Calculated properties

[DFT-LDA] BiAlO₃, slab model of the (001) surface, ~10 Å thick, indexed on the ordered crystal's axes, outermost Bi replaced by La: ionization potential = 5.74 eV
[HSE06 hybrid DFT] CrAl7 (space group Fm-3m), neutral He interstitial, 32-atom cell: DOS within ~0.4 eV of EF = 0.330 states/eV per atom, spin polarization around the Fermi energy = -7.21 %, total magnetic moment per cell = 13.04 Bohr magnetons, largest local magnetic moment (spin contribution) = 3.649 Bohr magnetons
[vdW-DF-cx] CuZnCr4S8 (space group I-4m2): DOS within ~0.4 eV of EF = 0.332 states/eV per atom, spin polarization around the Fermi energy = 84.38 %, largest local magnetic moment (spin contribution) = 2.772 Bohr magnetons
[sX-LDA] Pt₄ZnAl₃ (space group I4/mmm, #139): DOS within ~0.2 eV of EF = 0.374 states/eV per atom
[DFT (PBEsol)] Sn₅Ge₃Si₄ (space group P1, #1), neutral vacant germanium site (next to 1 Ge, 2 Si and 1 Sn), supercell size: 24 atoms, reference: pure elements (remark: doubtful): E_form = 1.18 eV
[BEEF-vdW] Zr₂FeSi₂ (space group P4/mbm, #127), (100) surface, 9.2 Å thick (remark: doubtful: it includes the strain energy of another functional's geometry): surface energy per unit area = 2.23 J/m2
[HISS] SrCu₂Se₂ (space group P3̄m1, #164): calculated lowest direct band-gap energy E_dir = 2.178 eV
[PBEsol+D3] Ca₂GaAl₂ (space group C2/m, #12): DOS within ~0.4 eV of EF = 0.481 states/eV per atom
[DFT (PBEsol)] Y₂SSe₂ (space group Immm, #71): hole effective mass (harmonic mean over directions) = 0.384 m₀, shear modulus (VRH average) = 25.95 GPa, Young's modulus (Voigt–Reuss–Hill average) = 65.87 GPa, VRH Poisson's ratio = 0.269, longitudinal acoustic velocity (polycrystalline average) = 4.246 km s⁻¹
[r²SCAN+SOC] chalcopyrite ZnSnN2 (space group I-42d), (110) surface, 6.7 Å film: surface energy per unit area = 1.67 J/m2
[r²SCAN+rVV10] PtNi₂Te₃Se₃ (space group R3, #146): a-axis lattice constant = 6.543 Å, unit-cell edge length c = 15.30 Å, mass per unit volume = 8.186 g/cm^3, average nearest-neighbor distance = 2.491 Å, mean separation ⟨d⟩ between selenium and its 3 closest neighbors = 2.488 Å
[r2SCAN meta-GGA] SrGaP (space group Pnma, #62), substitutional tellurium on the phosphorus site, 1 of 8 replaced (remark: doubtful): substitution energy E_sub = 0.34 eV
[PET-MAD-S 1.6 (machine-learned potential)] La₄Pt₃AuGe₈ (space group Cm, #8): shear modulus (VRH average) = 32.38 GPa, Young's modulus (Voigt–Reuss–Hill average) = 85.92 GPa, highest Γ-point phonon frequency of the simulation cell = 219.6 cm^-1, formation energy referenced to the Cmcm phases of LaPtGe₂ and LaAuGe₂ = 3.349 meV atom⁻¹, VRH Poisson's ratio = 0.327, longitudinal acoustic velocity (polycrystalline average) = 3.681 km s⁻¹
[r2SCAN meta-GGA] C15 ScIr₂, substitutional yttrium on the scandium site, 1 of 8 replaced: a-axis lattice constant = 7.396 Å, average bond length at the dopant site (16 nearest neighbors) = 3.134 Å, relative variation of the volume per atom = 0.960 %
[HSE06 hybrid DFT] Cs₃F₂Cl (space group P3̄m1, #164), (101̄0) surface, 11.4 Å thick: ionization potential = 6.42 eV
[HSE06 hybrid DFT] W5Mo (space group C2/m) (remark: doubtful: it includes the strain energy of another functional's geometry): ΔHf = 0.00 eV/atom
[r²SCAN+SOC] Mg2Au (space group Pnma), neutral Au-on-Mg antisite (site 1 of 2), 24-atom cell, Au-rich (remark: doubtful: it includes the strain energy of another functional's geometry): E_form = -0.85 eV
[r²SCAN+rVV10] V₄AuC₂S (space group P6̄m2, #187), substitutional iron on the vanadium site (site 2 of 2), 1 of 16 replaced: substitution energy E_sub = 2.06 eV
[r²SCAN+D4] FrZnAs (space group P63/mmc): calculated largest eigenvalue gap in the neighborhood of the Fermi level = 0.456 eV, calculated occupied-unoccupied gap = 0.456 eV
[DFT (PBEsol)] MnAuZn₆ (space group P4/mmm, #123), substitutional nickel on the gold site, 1 of 4 replaced: DOS within ~0.4 eV of EF = 0.361 states/eV per atom, spin polarization around the Fermi energy = -18.94 %, total magnetic moment per cell = 12.2 Bohr magnetons, largest local magnetic moment (spin contribution) = 3.009 Bohr magnetons
[DFT-LDA] Mo₃VTe₈ (space group P6̄m2, #187), substitutional selenium on the tellurium site (site 3 of 4), 1 of 24 replaced (remark: doubtful: it includes the strain energy of another functional's geometry): substitution energy E_sub = -0.59 eV
[DFT (PBEsol)] D022 NbAl3 (space group I4/mmm), Sn substituting for Al (site 1 of 2), 1 in 27: substitution energy E_sub = 1.18 eV
[r2SCAN meta-GGA] Sc₅ZrSb₆ (space group C2/m, #12): average volume per atom = 25.3 Å³ per atom
[MS1] W₅Ag₃ (space group Immm, #71), (100) surface, 8.3 Å thick: calculated VBM–CBM gap = 0.00 eV
[SevenNet-l3i5 (machine-learned potential)] SrAg₂Te₂ (space group P3̄m1, #164), (112̄0) surface, 13.9 Å thick: surface energy per unit area = 0.30 J/m2
[MACE-MPA-0 (machine-learned potential)] Pb₂SO₄F₂ (space group C2/c, #15): average volume per atom = 15.2 Å³ per atom [measured: volume = 14.53 Å³/atom (diffraction)]
[r2SCAN meta-GGA] Pt₃Si (space group C2/m, #12), substitutional lead on the silicon site, 1 of 8 replaced: a-axis lattice constant = 7.839 Å, b lattice parameter = 7.844 Å, unit-cell edge length c = 5.451 Å, average bond length at the dopant site (6 nearest neighbors) = 2.691 Å, relative variation of the volume per atom = 2.249 %
[r2SCAN meta-GGA] MgIrP (space group P31m, #157), neutral oxygen interstitial defect, supercell of 27 atoms: greatest distance moved by any host atom = 0.610 Å
[DFT (PBEsol)] FePtCu₂ (space group I4̄m2, #119), substitutional zinc on the platinum site, 1 of 8 replaced: substitution energy E_sub = 0.66 eV
[BEEF-vdW] AlN, substitutional nickel on the aluminum site, 1 of 36 replaced: total magnetic moment per cell = 3.001 Bohr magnetons, largest local magnetic moment (spin contribution) = 1.668 Bohr magnetons
[optB88-vdW] Zr6NbRh5 (space group C2/m), Mn substituting for Zr (next to 2 Nb and 6 Rh), 1 in 12 (remark: doubtful: it includes the strain energy of another functional's geometry): substitution energy E_sub = 1.21 eV
[r2SCAN meta-GGA] Cs₃GaF₆ (space group R3̄, #148), substitutional oxygen on the fluorine site, 1 of 24 replaced (remark: doubtful): calculated largest eigenvalue gap in the neighborhood of the Fermi level = 3.540 eV